With PBE, we obtain for NbNiGe2Si2 (C2) (10 GPa) a density of states within about 0.2 eV of the Fermi level of 0.653 states/eV per atom.
With PBEsol, we obtain for TeSe3 (P4/mmm) (remark: doubtful) a density of states within about 0.2 eV of the Fermi level of 0.501 states/eV per atom.
With LDA, we obtain for Fe2PtNi (Pmmm) a density of states within about 0.2 eV of the Fermi level of 0.681 states/eV per atom, a mean Fermi velocity of 3.745 10⁵ m/s, a spin polarisation near the Fermi level of -26.69 % and a largest spin moment on one atom of 2.574 μB.
Calculations on Ba3Al2Si2 (Immm) ((001) biaxial strain, ε = -1%) with LDA yield a density of states within about 0.2 eV of the Fermi level of 0.500 states/eV per atom.
With PBEsol, we obtain for TiCrN2 (P-3m1) (15 GPa) (remark: doubtful) a density of states within about 0.2 eV of the Fermi level of 0.470 states/eV per atom and a mean Fermi velocity of 2.472 10⁵ m/s.
With rev-vdW-DF2, we obtain for HfTaNbC3 (P3m1) a density of states within about 0.2 eV of the Fermi level of 0.266 states/eV per atom.
With PBEsol, we obtain for NbTi3Ge4 (Pmmm) a density of states within about 0.2 eV of the Fermi level of 0.585 states/eV per atom.
Calculations on SnSiMoO6 (R3) with rev-vdW-DF2 yield a density of states within about 0.2 eV of the Fermi level of 0.357 states/eV per atom, a spin polarisation near the Fermi level of 100 % and a largest spin moment on one atom of 1.632 μB.
With optB88-vdW, we obtain for MnFePd3Ni3 (Amm2) a density of states within about 0.2 eV of the Fermi level of 0.672 states/eV per atom, a spin polarisation near the Fermi level of -48.25 % and a largest spin moment on one atom of 3.496 μB.
Calculations on Cd2NF (R-3m) (+1% uniaxial deformation along [0001]) with r²SCAN yield a density of states within about 0.2 eV of the Fermi level of 0.127 states/eV per atom.
Calculations on YLi2B2C (I4/mmm) with PW91 yield a density of states within about 0.2 eV of the Fermi level of 0.323 states/eV per atom.
Calculations on MgHf2Nb (Pmm2) with PBE yield a density of states within about 0.2 eV of the Fermi level of 1.030 states/eV per atom and a mean Fermi velocity of 2.150 10⁵ m/s.
Calculations on MoPt2-type VPt2 ((100) biaxial strain, ε = +1.2%) with LAK yield a density of states within about 0.2 eV of the Fermi level of 0.627 states/eV per atom and a mean Fermi velocity of 5.154 10⁵ m/s.
Calculations on Fe2CoNiB4 (Pm) ((001) biaxial strain, ε = +1%) with vdW-DF yield a density of states within about 0.2 eV of the Fermi level of 0.505 states/eV per atom, a spin polarisation near the Fermi level of -56.78 % and a largest spin moment on one atom of 0.835 μB.
With LDA, we obtain for GeSi2C2Sn (Cm) (+0.75% biaxial strain in the (100) plane) a density of states within about 0.2 eV of the Fermi level of 0.089 states/eV per atom, an energy relative to the unstrained cell of 1.546 meV/atom and a mean in-plane stress, positive in tension of 2.247 GPa.
With PBE, we obtain for cubic perovskite lanthanum ferrite a density of states within about 0.2 eV of the Fermi level of 0.478 states/eV per atom, a spin polarisation near the Fermi level of -54.61 % and a largest spin moment on one atom of 2.728 μB. Experimentally, LaFeO3 (Pnma) has an ordered moment of 4.4 μB (for Fe, 110 K, neutron powder diffraction).
Calculations on HfTi2V2N5 (R-3m) with r²SCAN yield a density of states within about 0.2 eV of the Fermi level of 0.491 states/eV per atom.
With LDA, we obtain for AgCu3Ni2Sn2 (Amm2) (16 GPa) a density of states within about 0.2 eV of the Fermi level of 0.381 states/eV per atom.
Calculations on Al2Pt (P4/mmm) with vdW-DF-C09 yield a density of states within about 0.2 eV of the Fermi level of 0.415 states/eV per atom and a mean Fermi velocity of 8.121 10⁵ m/s.
Calculations on NbTi3C4 (Pmmm) ((001) biaxial strain, ε = -1.2%) with r²SCAN+rVV10 (remark: doubtful: the k-mesh, or the interpolation on it, may be too coarse) yield a density of states within about 0.2 eV of the Fermi level of 0.217 states/eV per atom.
Calculations on CoSi (P63/mmc) with PBEsol yield a density of states within about 0.2 eV of the Fermi level of 0.492 states/eV per atom, a mean Fermi velocity of 5.451 10⁵ m/s, a shear modulus (Hill average) of 47.00 GPa, a Young's modulus (Hill average) of 130.7 GPa and an energy relative to the P213 structure of 279.8 meV/atom.
With r²SCAN+rVV10, we obtain for 1T-niobium diselenide a density of states within about 0.2 eV of the Fermi level of 0.594 states/eV per atom and a mean Fermi velocity of 4.587 10⁵ m/s.
Calculations on Mo3Ag (Pm-3m) with PBEsol yield a density of states within about 0.2 eV of the Fermi level of 0.602 states/eV per atom, a mean Fermi velocity of 6.356 10⁵ m/s, a Drude plasma energy (mean over directions) of 6.798 eV, a resistivity times mean free path, ρλ (mean over directions) of 7.380 10⁻¹⁶ Ω m², a shear modulus (Hill average) of 96.98 GPa and a Young's modulus (Hill average) of 257.0 GPa.
With LDA, we obtain for RuNiGe4 (R-3m) ((10-10) biaxial strain, ε = +2%) a density of states within about 0.2 eV of the Fermi level of 0.517 states/eV per atom.
Calculations on 1T-PtSe2 (P-3m1) (+3% biaxial strain in the (0001) plane) with PBE+D3(BJ) yield a density of states within about 0.2 eV of the Fermi level of 0.251 states/eV per atom, an energy relative to the unstrained cell of 20.72 meV/atom and a mean in-plane stress, positive in tension of 5.518 GPa.
With rev-vdW-DF2, we obtain for L12 LaPd3 (Pm-3m) (remark: doubtful) a density of states within about 0.2 eV of the Fermi level of 0.250 states/eV per atom and a mean Fermi velocity of 7.301 10⁵ m/s.
With PBEsol, we obtain for Sn2GeGa (Cm) a density of states within about 0.2 eV of the Fermi level of 0.423 states/eV per atom and a mean Fermi velocity of 9.384 10⁵ m/s.
Calculations on TiWC (P3m1) ((10-10) biaxial strain, ε = -1%) with TPSS yield a density of states within about 0.2 eV of the Fermi level of 0.323 states/eV per atom and a mean Fermi velocity of 2.270 10⁵ m/s.
With PBEsol+SOC, we obtain for rock-salt lanthanum monotelluride a density of states within about 0.2 eV of the Fermi level of 0.731 states/eV per atom and a mean Fermi velocity of 6.040 10⁵ m/s.
With RPBE, we obtain for W4MoCAs4 (P3m1) ((11-20) biaxial strain, ε = -2.25%) a density of states within about 0.2 eV of the Fermi level of 0.401 states/eV per atom.
With r²SCAN, we obtain for AlB2-type magnesium diboride a density of states within about 0.2 eV of the Fermi level of 0.218 states/eV per atom, a mean Fermi velocity of 8.748 10⁵ m/s, a shear modulus (Hill average) of 136.5 GPa, a Young's modulus (Hill average) of 316.4 GPa, an elastic constant C11 of 466.8 GPa and an elastic constant C12 of 46.53 GPa. In experiments on it, the shear modulus is 115.6 GPa (polycrystal, 295 K, resonant ultrasound spectroscopy) and the Young's modulus is 272.5 GPa (ceramic, resonant ultrasound spectroscopy).
With rev-vdW-DF2, we obtain for InBaF3 (Pm-3m) (lattice fixed to that of LiBaF3) a density of states within about 0.2 eV of the Fermi level of 0.669 states/eV per atom.